First-principles data

compound & symmetry & system & lab value & theory & remark & result \\
\hline
AlTaO4 & No. 12 & - & - & DFT-PBE & - & orientationally averaged effective hole mass (harmonic average) 2.788 m₀ \\
MgPb2S2Se & No. 71 & (001) biaxial strain, ε = -1.2% & - & DFT-PBE & - & distance from Mg to its farthest first-shell neighbor 2.909 angstrom; ε⊥ (normal to the (001) plane) 0.865 % \\
In2Te3 & Imm2 & - & In2Te3 (F-43m): band gap = 1.0 eV (298 K) & PBE+D3(BJ) & doubtful: the gap is so narrow that the bands may be crossed or inverted & computed band gap Eg 0.14 eV \\
TiNbRu2 & P4/mmm & - & - & DFT-PBEsol & - & atomic volume 14.7 Å^3/atom \\
ordered W0.75Mo0.25O3 & No. 99 & (001) biaxial strain, ε = +1% & - & DFT-PBEsol & - & mean in-plane normal stress in the tension-positive convention 4.552 GPa \\
ordered Ge2.5Si0.5N4 & No. 82 & - & - & DFT (LDA) & - & unit-cell edge length a 6.730 angstrom; cell length c 6.674 angstrom; volumetric mass density 5.530 g/cc; nearest-neighbor distance averaged over all atoms 1.796 angstrom \\
TiO2-II & Pbcn & +0.5% uniaxial strain along [001] & unstrained TiO2 (P42/mnm): volume = 10.39 Å³/atom (300 K, diffraction) & DFT-r2SCAN & - & atomic volume 10.2 Å^3/atom \\
RbAgSe & I4/mmm & - & - & SevenNet-0+D3(BJ) (machine-learned potential) & without LO-TO splitting & highest Γ-point phonon frequency 259 1/cm \\
NbMoS4 & No. 187 & - & - & rev-vdW-DF2 & - & atomic volume 18.5 Å^3/atom \\
InAlAsSb & Pmm2 & - & - & GW (G₀W₀@PBE) & - & computed minimum direct energy gap 0.619 eV \\
PbZnSb4O12 & No. 162 & - & - & SevenNet-l3i5 (machine-learned potential) & - & K0 101 GPa \\
Ba2PbHfO6 & No. 123 & - & - & optB88-vdW+U & doubtful & electron effective mass 0.26 m₀ \\
HfSnO4 & No. 65 & (001) biaxial strain, ε = +0.5% & - & DFT-PBEsol & - & unit-cell edge length a 6.819 angstrom; b-axis lattice constant 6.869 angstrom; cell length c 3.189 angstrom; volumetric mass density 8.031 g/cc; nearest-neighbor distance averaged over all atoms 2.077 angstrom; shortest Hf–X distance (X in the first shell) 2.079 angstrom \\
VMnGa5 & No. 65 & - & - & DFT-PBE & - & net spin moment 0.38 μB per atom \\
MgSiPAs & No. 160 & (0001) biaxial strain, ε = +1.5% & - & PBE+D3(BJ) & - & electronic density of states near the Fermi level (within about 0.2 eV) 0.355 states/eV per atom; mean Fermi velocity ⟨vF⟩ 3.114 10⁵ m/s; strain energy Es 1.839 meV per atom; mean in-plane normal stress in the tension-positive convention 1.245 GPa \\
beta-cristobalite SiO2 & No. 122 & under biaxial strain of +1% in the (001) plane, other dimensions fixed & unstrained SiO2 (amorphous, quartz glass): static permittivity = 3.8 & DFT-PBE & - & static dielectric constant ε0 3.9 \\
K5AuPBi & No. 186 & - & - & DFT (LDA) & - & electron effective mass 0.21 m₀ \\
W6MoN7 & No. 187 & (11-20) biaxial strain, ε = +2% & - & DFT-PBEsol & - & atomic volume 10.3 Å^3/atom \\
Mo6RuNi & No. 200 & uniaxially strained by -1.5% along [001] & - & DFT (LDA) & - & electronic density of states near the Fermi level (within about 0.2 eV) 1.277 states/eV per atom \\
ordered K0.5Li0.5TaS3 & No. 65 & - & - & DFT-r2SCAN & - & volumetric mass density 4.698 g/cc; nearest-neighbor distance averaged over all atoms 2.528 angstrom; unit-cell edge length a 9.274 angstrom; b-axis lattice constant 9.384 angstrom; cell length c 4.876 angstrom; mean bond length between the K site and its 4 nearest neighbours 2.995 angstrom \\
NaCrS2 & No. 166 & constrained to the NaCrSe2 lattice & unstrained NaCrS2 (O3-type layered, rhombohedral, R-3m): ordered moment = 3 μB (for Cr, quoted experimental value) & DFT (LDA) & - & maximum local spin moment 3.198 Bohr magnetons \\
ordered Si0.5Ge0.5 & No. 187 & under 0.5 GPa & Si0.5Ge0.5 (alloy, amorphous): optical gap = 1.45 eV (film, hydrogenated a-Si,Ge:H, about 50 at.% Ge, glow discharge, Tauc plot) & DFT-HSE06 & doubtful: the step to a band edge, which was taken from another method's bands, may not hold here & computed band gap Eg 0.73 eV \\
AlRhCo2 & No. 166 & - & - & RPBE & doubtful: it includes the strain energy of another functional's geometry & E_form -0.03 eV atom⁻¹ \\
HfPtS4 & P2/m & +1.5% uniaxial strain along [100] & - & PET-MAD-S 1.6+D3(BJ) (machine-learned potential) & - & strain energy Es 0.431 meV per atom; longitudinal stress in uniaxial tension (+) or compression (−) 0.434 GPa \\
Ta2O5 & No. 12 & initial space group C2/m & Ta2O5 (phase not stated): band gap = 3.9 eV & revPBE & - & computed band gap Eg 3.25 eV \\
VMoSi2 & No. 47 & - & - & DFT-PBEsol & - & atomic volume 13.4 Å^3/atom \\
rocksalt InN & No. 225 & - & InN (P63mc): volume = 15.39 Å³/atom (diffraction) & DFT-PBE & - & atomic volume 13.2 Å^3/atom \\
Ba2ZrSnO6 & No. 123 & - & - & SevenNet-l3i5 (machine-learned potential) & without LO-TO splitting & highest Γ-point phonon frequency 725 1/cm \\
SiGeP2O & P21 & - & - & SevenNet-l3i5 (machine-learned potential) & - & G_Hill 21.10 GPa; aggregate Young's modulus Y (VRH) 48.95 GPa; Poisson's ratio (Voigt–Reuss–Hill average) 0.160; polycrystalline longitudinal elastic wave velocity vl 4.009 km/s; transverse elastic wave velocity in the polycrystal 2.551 km/s; elastic Debye temperature θD 316.9 K \\
cubic BaTiO3 & - & - & volume = 13.14 Å³/atom (298 K, diffraction) & DFT-PBE & - & atomic volume 13.1 Å^3/atom \\
InSnTe2 & P4/mmm & - & - & vdW-DF-cx & - & electronic density of states near the Fermi level (within about 0.2 eV) 0.418 states/eV per atom; mean Fermi velocity ⟨vF⟩ 5.941 10⁵ m/s \\
Y3Ga2N5 & No. 12 & - & - & PET-MAD-S 1.6 (machine-learned potential) & - & atomic volume 13.1 Å^3/atom \\